Simulation summary

[SCAN] zinc orthosilicate (I-42m) (remark: doubtful: it includes the strain energy of another functional's geometry): enthalpy of formation = -2.26 eV/atom [lab value: Zn2SiO4 (willemite, R-3): formation enthalpy -1636.5 kJ/mol, or -2.423 eV/atom (298 K)]
[PET-OMat-S (machine-learned potential)] GaIn2As3 (Cmcm), at 2 GPa (remark: doubtful: it relaxed to a cell whose proportions differ from the given one's by over 8%): average volume per atom = 25.7 A^3/atom
[PBE] alpha-V2O5 (Pmmn), +3% biaxial strain in the (100) plane: computed energy band gap = 2.03 eV [lab value: unstrained V2O5 (Pmmn): band gap 2.1 eV]
[WC] chalcopyrite cadmium silicon diarsenide: computed direct band gap = 0.537 eV [lab value: band gap 1.6 eV]
[HSE06@PBE] Bi3GeSbTe7 (P3m1) (remark: doubtful: the step to a band edge, which was taken from another method's bands, may not hold here): computed direct band gap = 0.530 eV
[PBE] Cd2SSe (P4/mmm), at 4 GPa: electronic density of states near the Fermi level (within about 0.2 eV) = 0.077 states/eV per atom
[PBEsol] NaTaN2 (sodium tantalum nitride) (R-3m), biaxial ε_∥ = +1.5%, (0001) plane: lowest zone-centre optic mode frequency (negative when imaginary) = -69.02 cm^-1, mean high-frequency relative permittivity = 9.033, direction-averaged n(0) = 3.006
[LDA] Cl2HNaZn (Pmmm), at 5 gigapascals: average volume per atom = 14.7 A^3/atom
[SevenNet-0 (machine-learned potential)] GeSi5W3 (Imm2): enthalpy of formation = -0.34 eV/atom
[PET-OMAD-S (machine-learned potential)] Mg2N4SiSn (I-4), biaxial ε_∥ = -1%, (001) plane: average volume per atom = 12.2 A^3/atom
[LDA] SrCaZr2O6 (strontium calcium zirconium oxide) (Imm2), at 10 gigapascals: computed direct band gap = 3.748 eV
[PBEsol] gallium monoselenide, 2D form (remark: without LO-TO splitting): highest-frequency Γ mode without LO–TO splitting = 312 cm^-1
[PBEsol] B2 MnRh, biaxial ε_∥ = -1%, (001) plane: average volume per atom = 13.2 A^3/atom [lab value: unstrained MnRh (Pm-3m): volume 14.10 Å³/atom (diffraction)]
[PBE] cubic Laves phase Al2Ca: electronic density of states near the Fermi level (within about 0.2 eV) = 0.458 states/eV per atom
[HSE06] BaCaHfO6Zr (I-4): computed energy band gap = 5.45 eV
[PBE] TiSi (Cmmm): electronic density of states near the Fermi level (within about 0.2 eV) = 0.596 states/eV per atom
[PET-MAD-S 1.6+D3(BJ) (machine-learned potential)] AuO7SbV2 (C2) (remark: without LO-TO splitting): highest-frequency Γ mode without LO–TO splitting = 960 cm^-1
[PBE] NbMoN2 (niobium molybdenum nitride) (P-3m1), uniaxial strain ∥ [0001]: -2%: average transverse strain = 0.521 %
[vdW-DF-cx] W3MoS2Te6 (Pm), at 1 GPa: electronic density of states near the Fermi level (within about 0.4 eV) = 0.308 states/eV per atom
[LDA] Au-Cu-Sn compound AuCuSn (I4/mmm): electronic density of states near the Fermi level (within about 0.2 eV) = 0.314 states/eV per atom
[rigid-ion Morse (force field)] α-cristobalite SiO2 (P41212), +0.75% biaxial strain in the (001) plane: average volume per atom = 13.5 A^3/atom [lab value: unstrained SiO2 (P41212): volume 14.36 Å³/atom (301 K, diffraction)]
[PBE] LaCuTi2O6 (lanthanum copper titanium oxide) (P4/mmm): ρ_calc = 5.540 g cm⁻³, mean nearest-neighbour (NN) spacing = 2.091 Å, a-axis lattice constant = 3.868 Å, unit-cell parameter c = 7.896 Å, avg. NN distance at the Cu site (12 neighbors) = 2.822 Å
[PBEsol] CdGeO6SiZn (R3): enthalpy of formation = -1.89 eV/atom
[LDA] HfMoS2Te2 (P3m1), biaxial ε_∥ = -0.8%, (0001) plane: electronic density of states near the Fermi level (within about 0.2 eV) = 0.432 states/eV per atom